Simulation summary

C6H10N4O8S2Zn (P-1) | r2SCAN+rVV10 | mean electron mass 7.40 m_e
Y₂C electride (R-3m) | r2SCAN+rVV10 | log moment slope with log volume 0.44 | hydrostatic bulk modulus 65.0 GPa
CaSbAs (Cmcm) | r2SCAN+rVV10 | energy of formation -0.80 eV/atom
SrFeOS (P2₁/m) | DFT (r2SCAN) | bulk over shear modulus 2.37 | longitudinal sound speed 5.13 km/s | transverse sound speed 2.67 km/s | mean sound speed 2.98 km/s | Debye temperature 340 K | minimum lattice thermal conductivity 0.85 W/(m K)
Ba₂PtAg₃Sn₄ (P-4m2) | DFT (r2SCAN) | unscreened plasma energy of free electrons 4.73 eV | least unscreened plasma energy over polarisations 2.29 eV | lowest plasmon 10.99 eV | plasmonic quality −ε1/ε2 at 633 nm 0.58 | sunlight absorbed by an opaque piece 39 % | daylight through a 10 nm film 43 %
Sr₃B₂S₆ (C2/m) | DFT (r2SCAN) | volume 24.0 Å³/atom; vs experimental value: Sr3B2S6 (C2/c): volume = 23.05 Å³/atom (diffraction)
Ra3In2O6 (I4/mmm) | r2SCAN + SOC | valence spin splitting 0.00 meV | valence spin splitting coefficient α 0.00 eV Å | conduction spin splitting 0.00 meV | conduction spin splitting coefficient α 0.00 eV Å
AgSnAsTe₃ (P2₁/m) | hybrid DFT (HSE06) | calculated band gap 0.65 eV
Pd₈Ga₂S (C2/m) | DFT (r2SCAN) | reflectance (450 nm) 49 % | reflectance (550 nm) 52 % | reflectance (633 nm) 53 % | reflectance (650 nm) 53 %
Rb₂AmBr₆ (C2/m) | r2SCAN+rVV10 | electron mass (along b) 1.5 m_e | electron mass (at 9° from the normal to the bc plane) 3.9 m_e | electron mass (at 9° from c) 20 m_e
V₂MoTe₅Se (Cm) | r2SCAN+rVV10 | field gradient Vzz (V) -4.83 ×10²¹ V/m² | field gradient's asymmetry (V) 0.62 | quadrupole coupling size (V) 6.08 MHz | highest NQR line (V) 1.25 MHz | field gradient Vzz (Mo) -10.7 ×10²¹ V/m² | field gradient's asymmetry (Mo) 0.34
CaNiZn2 (Cmcm) | DFT (r2SCAN) | colour CIELAB (L*) 82 | colour CIELAB (a*) 1 | colour CIELAB (b*) 4 | colour CIELAB (C*) 4
C₁₅H₂₆Br₂N₂Zn (P1) | r2SCAN+rVV10 | gap slope with pressure 104 meV/GPa | calculated gap slope with log volume -1.28 eV | calculated least direct gap slope with log volume -0.95 eV | hydrostatic bulk modulus 12.3 GPa
Dy₄B₆O₁₅ (C2/c) | DFT (r2SCAN) | elastic constant (C44) 99.2 GPa | elastic constant (C55) 86.2 GPa | elastic constant (C66) 98.0 GPa | elastic constant (C15) -5.2 GPa | elastic constant (C25) 14.3 GPa | elastic constant (C35) -18.9 GPa
Y₄MgCu (F-43m) | DFT (r2SCAN) | energy of formation -0.11 eV/atom
AgSnTeSe₄ (Imma) | r2SCAN+rVV10 | colour CIELAB (L*) 73 | colour CIELAB (a*) 0.00 | colour CIELAB (b*) -4 | colour CIELAB (C*) 4
CaYAg₂ (P4/mmm) | DFT (r2SCAN) | absorption of a small sphere in water (400 to 700 nm) 40 μm²/μm³ | absorption of a small sphere in water (700 to 1350 nm) 6.2 μm²/μm³
CsPbHoBr₆ (P312) | r2SCAN+rVV10 shifted to the HSE06 gap | refractive index at long wavelengths 1.83 | electronic permittivity 3.35 | refractive index at 589 nm 1.88 | birefringence at long wavelengths 0.037 | birefringence at 589 nm 0.046 | Abbe number 22
NaTlPb2Cl8 (P2/m) | r2SCAN+rVV10 | mean electron mass 1.80 m_e
LiTlMoF₆ (C2) | r2SCAN+U | calculated least direct gap 2.02 eV | calculated band gap with spin-orbit coupling 2.01 eV
Rb₂MoCl₂F₄ (C2/m) | r2SCAN+U | volume 21.8 Å³/atom
Rb₃AgNp₂S₆ (C2/m) | r2SCAN+rVV10 shifted to the HSE06 gap | refractive index at long wavelengths 2.29 | electronic permittivity 5.23 | refractive index at 589 nm 2.75 | birefringence at long wavelengths 0.228 | birefringence at 589 nm 0.995 | onset of direct absorption at 1 per μm 2.11 eV
BiSbO₃ (Pnnm), Sb-121 Moessbauer spectrometry | r2SCAN+rVV10 | isomer shift against InSb (Sb) -2.47 mm/s | quadrupole coupling (Sb) 17.34 mm/s | field gradient Vzz (Sb) -39.5 ×10²¹ V/m² | field gradient's asymmetry (Sb) 0.39
Hg₃HfSe₂Cl₆ (P-3m1) | hybrid DFT (HSE06) | calculated band gap 4.11 eV